Simulation summary

compound & space group & theory & result & experimental value \\
\hline
Mn$_{2}$PtGa & P4/mmm & r²SCAN & largest on-site spin moment (sphere-integrated) 3.84 Bohr magnetons; ΔE (lowest non-altermagnetic order minus lowest altermagnetic order) -195 meV per magnetic atom & - \\
GdAlO3 & Pm-3m & r²SCAN & largest on-site spin moment (sphere-integrated) 6.94 Bohr magnetons & GdAlO3 (Pnma): ordered moment 6.1 μB (for Gd, below 0.83 of the Néel temperature, neutron diffraction) \\
Mg$_{14}$CoGa & Amm2 & r²SCAN & largest on-site spin moment (sphere-integrated) 1.81 Bohr magnetons & - \\
FeCoAs$_{6}$ & C2/m & r²SCAN & largest on-site spin moment (sphere-integrated) 1.20 Bohr magnetons; ΔE (lowest non-altermagnetic order minus lowest altermagnetic order) -1.1 meV per magnetic atom & - \\
thortveitite-type Mn$_{2}$P$_{2}$O$_{7}$ & - & r2SCAN+U & largest on-site spin moment (sphere-integrated) 4.26 Bohr magnetons & - \\
Rb2NbNiS4 & Fddd & r2SCAN+rVV10 & largest on-site spin moment (sphere-integrated) 0.83 Bohr magnetons & - \\
Bi2CoSnO6 & P21/c & r2SCAN+U & largest on-site spin moment (sphere-integrated) 2.62 Bohr magnetons; ΔE (lowest non-altermagnetic order minus lowest altermagnetic order) -0.6 meV per magnetic atom & - \\
Na$_{4}$Pt$_{3}$RhO$_{8}$ & C2/m & r²SCAN & largest on-site spin moment (sphere-integrated) 0.40 Bohr magnetons & - \\
SrBi4Cu3O12 & Im-3 & r2SCAN+U & largest on-site spin moment (sphere-integrated) 0.62 Bohr magnetons & - \\
Sc$_{4}$Co$_{7}$Ge$_{6}$ & Im-3m & r²SCAN & largest on-site spin moment (sphere-integrated) 0.88 Bohr magnetons; ΔE (lowest non-altermagnetic order minus lowest altermagnetic order) -38 meV per magnetic atom & - \\
Y$_{2}$CoZn & P2$_{1}$/m & r²SCAN & largest on-site spin moment (sphere-integrated) 1.33 Bohr magnetons & - \\
Li2PdF5 & Cmcm & r²SCAN & largest on-site spin moment (sphere-integrated) 0.50 Bohr magnetons & - \\
KV10S16 & P2/c & r²SCAN & largest on-site spin moment (sphere-integrated) 1.63 Bohr magnetons; ΔE (lowest non-altermagnetic order minus lowest altermagnetic order) -6.2 meV per magnetic atom & - \\
VP$_{2}$O$_{7}$ & C2/c & r2SCAN+U & largest on-site spin moment (sphere-integrated) 0.72 Bohr magnetons & - \\
Y$_{4}$Mo$_{4}$O$_{11}$ & Pbam & r2SCAN+U & largest on-site spin moment (sphere-integrated) 1.46 Bohr magnetons; mean spin splitting ⟨ΔE$_{s}$⟩ of the filled bands (topmost 1 eV) 0.003 eV; mean spin splitting ⟨ΔE$_{s}$⟩ of the empty bands (lowest 1 eV) 0.003 eV; ΔE (lowest non-altermagnetic order minus lowest altermagnetic order) 0.0 meV per magnetic atom & - \\
Ni$_{12}$In$_{3}$Sb & P4/mmm & r²SCAN & largest on-site spin moment (sphere-integrated) 0.40 Bohr magnetons & - \\
Fe$_{5}$RuAl$_{6}$ & P2/m & r²SCAN & largest on-site spin moment (sphere-integrated) 2.15 Bohr magnetons & - \\
Mg$_{3}$MnO$_{4}$ & Pm-3m & r2SCAN+U & largest on-site spin moment (sphere-integrated) 4.15 Bohr magnetons & - \\
Sn$_{2}$VCl$_{6}$ & P2$_{1}$/c & r2SCAN+U+rVV10 & largest on-site spin moment (sphere-integrated) 2.46 Bohr magnetons; mean spin splitting ⟨ΔE$_{s}$⟩ of the filled bands (topmost 1 eV) 0.003 eV; mean spin splitting ⟨ΔE$_{s}$⟩ of the empty bands (lowest 1 eV) 0.018 eV; ΔE (lowest non-altermagnetic order minus lowest altermagnetic order) 0.1 meV per magnetic atom & - \\
Pa$_{4}$CmO$_{10}$ & R-3m & r²SCAN & largest on-site spin moment (sphere-integrated) 6.46 Bohr magnetons & - \\
AcCoSbO6 & C2 & r2SCAN+U & largest on-site spin moment (sphere-integrated) 0.97 Bohr magnetons & - \\
NiWO$_{4}$ & P2/c & r2SCAN+U & largest on-site spin moment (sphere-integrated) 1.70 Bohr magnetons & ordered moment 2.25 μB (for Ni, by neutron diffraction, on a single crystal) \\
Tl$_{3}$Pu$_{2}$SbSe$_{6}$ & C2/m & r2SCAN+rVV10 & largest on-site spin moment (sphere-integrated) 4.83 Bohr magnetons & - \\
MnSeS & R3m & r2SCAN+rVV10 & largest on-site spin moment (sphere-integrated) 3.02 Bohr magnetons & - \\
Mn$_{2}$Ti$_{3}$S$_{8}$ & C2/m & r²SCAN & largest on-site spin moment (sphere-integrated) 4.06 Bohr magnetons & - \\
K3NaFeCl6 & C2/m & r2SCAN+U+rVV10 & largest on-site spin moment (sphere-integrated) 3.62 Bohr magnetons & - \\
Ta3Co5 & Cmcm & r²SCAN & largest on-site spin moment (sphere-integrated) 1.67 Bohr magnetons; ΔE (lowest non-altermagnetic order minus lowest altermagnetic order) -15 meV per magnetic atom & - \\
NiMnO(BO$_{3}$) & Pc & r2SCAN+U & largest on-site spin moment (sphere-integrated) 3.34 Bohr magnetons; ΔE (lowest non-altermagnetic order minus lowest altermagnetic order) -0.2 meV per magnetic atom & - \\
MnGeO$_{3}$ & C2/c & r2SCAN+U & largest on-site spin moment (sphere-integrated) 4.22 Bohr magnetons & ordered moment 4.29 μB (for Mn, 4 K, neutron powder diffraction) \\
Zr$_{3}$MnAl$_{3}$Ge$_{2}$ & P-62m & r²SCAN & largest on-site spin moment (sphere-integrated) 1.85 Bohr magnetons & - \\
CaMg$_{14}$NiO$_{16}$ & Pmmm & r2SCAN+U & largest on-site spin moment (sphere-integrated) 1.66 Bohr magnetons & - \\
C12H12Br2MnN4O2 & C2/c & r2SCAN+rVV10 & largest on-site spin moment (sphere-integrated) 4.23 Bohr magnetons & - \\